Computed values

orthorhombic GdNiO3 | r²SCAN (remark: the magnetic order is undecided) | maximum on-site magnetic moment: 6.86 μ_B | saturation magnetisation μ_0M_s: 1.74 T | energy gain of the FM state over the most stable alternative spin configuration: 0.0 meV per magnetic atom [lab value: saturation moment per atom 1.5 μB (powder, in a saturating field, 2 K, magnetization to 14 T)]
Mg4GeN4 in P-1, ion: Cu, by: interstitial, directions: 1 | r2SCAN (on a learned potential's structures, which DFT didn't relax again where its forces were small, with any size correction from that potential's own relaxations) | lowest energy barrier for long-range migration of interstitial Cu: 1.104 eV
K3Tl3SnO8 in R-3m | HSEsol | formation enthalpy: -1.21 eV per atom
La2GaN in Cmcm, #63 | r²SCAN | cell volume per atom: 22.8 Å^3/atom
L12 LaSn3(110) surface | r²SCAN | workfunction: 3.85 eV
La2MgNi2(301) surface in P4/mbm, #127, NSP calculation | r²SCAN (remark: perhaps lowered by a distortion) | E_surf: 0.95 J/m^2
Hf5Si3N(11-22) surface in P6_3/mcm, #193 | r²SCAN (remark: on (11−22), with the saddle 0.87 eV below the gas) | Ea(H2O(g) dissociative adsorption, r2SCAN): 0.00 eV
Mn3Pt7 in C2/m, #12 | r²SCAN | energy cost of the most favourable interchange of two atoms of different species: 0.33 eV
Hg8Zn3CoTe12(110) surface in P1, #1 | r2SCAN+rVV10 (remark: may be polar) | E_surf: 0.40 J/m^2
Hf2CuN in Cmcm, #63 | r²SCAN | B0: 181 GPa
SrLa2Sc2O7 in I4/mmm | HSE06 | calculated Eg^dir: 5.06 eV
SrCaGe(001) surface in Pnma, #62 | r²SCAN | r2SCAN energy change on adsorption of H2 without dissociation: -0.07 eV
6H-SiC in P63mc, Al on Si's site | r2SCAN, against HSE06's band edges | acceptor transition level relative to the valence band maximum: 0.28 eV | depth of the deepest CTL from the closest band edge: 0.28 eV
Ag4SnTe5 in I-4 | r2SCAN+rVV10 | B0: 47 GPa
Sc3SnN in Pm-3m | r²SCAN | crystallographic density Dx: 5.06 g/cm3 | energy relative to competing phases: -10 meV atom⁻¹ | atomisation energy per atom: 5.32 eV per atom | density of states at the Fermi level: 0.57 per eV per atom
Ca3Al3N5 in P-1, #2 | r²SCAN | single-particle level of the hole polaron measured from the VBM: 0.76 eV | STH binding energy: 0.234 eV